According to PBE+D3(BJ), α-cristobalite SiO2 (space group P4_12_12) has a volume of 14 Å³/atom. When it is measured, the volume is 14.36 Å³/atom (301 K, diffraction).